Calculated properties

- Mn3O2(BO3) (Pbam), (201) surface: r2SCAN+U ΔE_ads(CO) at a metal/metalloid cation site -0.68 eV
- La3In4Ge (I4/mcm), (112) surface: r2SCAN+rVV10 specific surface energy 1.0 J m⁻²
- La7LuNb24O72 (Cm): r²SCAN net magnetization 0.0 Bohr magnetons per atom
- Gd₂RhSi₃ (P6/mmm, no. 191): r²SCAN shear elastic modulus 69 GPa, Young's modulus E 170 GPa
- Zn3TeS2 (I-4m2): HSE calculated minimum direct band gap 2.23 eV, calculated Eg (with SOC) 2.00 eV
- ZnNi₉O₁₀ (P1̄, no. 2): HSE formation energy -1.5 eV per atom
- LaTa₃O₉ (P2₁/m, no. 11): HSE volume 15 Å³ per atom; vs experimental value: LaTa3O9 (Pnma): volume = 12.11 Å³/atom (diffraction)
- YSnGe (021) (Cmcm, no. 63): r²SCAN specific surface energy 0.9 J m⁻²
- β-GaS: HSE06+D3 net magnetization 0.0 Bohr magnetons per atom
- Cu₂InAlSe₄ (I4̄, no. 82): r²SCAN volume 23 Å³ per atom
- La4Pd3Zn (Pmm2), neutral Zn vacancy: r²SCAN change in total cell magnetization due to one vacancy 0.00 μB
- CaZn₇O₈ (P3m1, no. 156): r2SCAN+rVV10 B0 140 GPa
- KAgZrS₃ (Cmcm, no. 63): r2SCAN+rVV10 volume 22 Å³ per atom
- Au3SnP7 (P21/m): r²SCAN shear elastic modulus 51 GPa, Young's modulus E 129 GPa
- Ca2Au9Zn3 (C222): r²SCAN mass per unit volume 13.07 g cm⁻³, energy above the lowest-energy combination of other phases 7 meV atom⁻¹, cohesive energy Ec 3.29 eV per atom, D(EF) 0.27 per eV per atom
- ZrSnTe₄ (Cmc2₁, no. 36): HSE06+D3 formation energy -0.7 eV per atom